Simulation summary

When NSc2 (P63mc) is calculated with PET-OMAD-S (machine-learned potential) (remark: without LO-TO splitting), the top optical phonon is 495 cm⁻¹.
When Pt2SSe (P-4m2) (uniaxially strained by -3% along [110]) is calculated with r2SCAN meta-GGA (remark: without LO-TO splitting), the top optical phonon is 427 cm⁻¹.
When LaBiAl2O6 (R3) is calculated with DFT (PBEsol) (remark: without LO-TO splitting), the top optical phonon is 734 cm⁻¹.
When GeHfLa (P4/nmm) is calculated with HSE06 hybrid DFT (remark: without LO-TO splitting), the top optical phonon is 171 cm⁻¹.
When Cs2HgI (Cmcm) is calculated with PET-OMat-S (machine-learned potential) (remark: without LO-TO splitting), the top optical phonon is 61 cm⁻¹.
When Ba4O3 (P-43m) is calculated with r2SCAN meta-GGA (remark: without LO-TO splitting), the top optical phonon is 327 cm⁻¹.
We ran DFT (PBEsol) on Al2Mn7 (P-3m1) (remark: doubtful; without LO-TO splitting) and found that its top optical phonon is 406 cm⁻¹.
We ran r2SCAN meta-GGA on XA-type CoFe2Si (-0.75% (001) biaxial strain) (remark: without LO-TO splitting) and found that its top optical phonon is 347 cm⁻¹.
When MgTe (R-3m) is calculated with r²SCAN+D3(BJ) (remark: without LO-TO splitting), the top optical phonon is 261 cm⁻¹.
When BiLaMnO6 (P312) is calculated with DFT (PBEsol) (remark: not the ground state; without LO-TO splitting), the top optical phonon is 632 cm⁻¹.
When AgMgZn2 (P4/mmm) is calculated with SevenNet-0 (machine-learned potential) (remark: without LO-TO splitting), the top optical phonon is 225 cm⁻¹.
When CaIMgSb (R-3m) is calculated with DFT-LDA (remark: without LO-TO splitting), the top optical phonon is 262 cm⁻¹.
We ran PET-OMat-S (machine-learned potential) on Ti4AgInN2 (P-6m2) (remark: without LO-TO splitting) and found that its top optical phonon is 590 cm⁻¹.
We ran HSE06 hybrid DFT on AgLi5 (P-62m) (remark: without LO-TO splitting) and found that its top optical phonon is 361 cm⁻¹.
When Sr2MgZnN (P4/mmm) is calculated with HSE06 hybrid DFT (remark: without LO-TO splitting), the top optical phonon is 523 cm⁻¹.
When La2CuSiAl6 (P4mm) is calculated with PET-OMat-S (machine-learned potential) (remark: without LO-TO splitting), the top optical phonon is 365 cm⁻¹.
We ran r2SCAN meta-GGA on SSn6Te5 (P-3m1) (-4.5% (10-10) biaxial strain) (remark: without LO-TO splitting) and found that its top optical phonon is 198 cm⁻¹.
When Cd4HgSTe4 (R3m) (-0.8% (0001) biaxial strain) is calculated with Stillinger-Weber (force field) (remark: without LO-TO splitting), the top optical phonon is 335 cm⁻¹.
When As2Ir2Zr (I4/mmm) is calculated with DFT (PBEsol) (remark: without LO-TO splitting), the top optical phonon is 294 cm⁻¹.
We ran DFT (PBEsol) on Br4GaIn2Na (P2/m) (remark: without LO-TO splitting) and found that its top optical phonon is 137 cm⁻¹.
We ran HSE06 hybrid DFT on WC-type molybdenum phosphide (shear strain of +2.25% between the [11-20] and [1-100] directions) (remark: without LO-TO splitting) and found that its top optical phonon is 425 cm⁻¹. Experimentally, unstrained MoP (P-6m2) has a highest zone-centre phonon of 409 cm⁻¹ (single crystal, Raman at room temperature).
When Al7As3P2Sb2 (R3m) (+1.5% (10-10) biaxial strain) is calculated with DFT (PBEsol) (remark: without LO-TO splitting), the top optical phonon is 427 cm⁻¹.
We ran r2SCAN meta-GGA on Zn2STe (P3m1) (remark: without LO-TO splitting) and found that its top optical phonon is 328 cm⁻¹.
When HfN2OZr (I4mm) is calculated with PET-OMat-S+D3(BJ) (machine-learned potential) (remark: without LO-TO splitting), the top optical phonon is 780 cm⁻¹.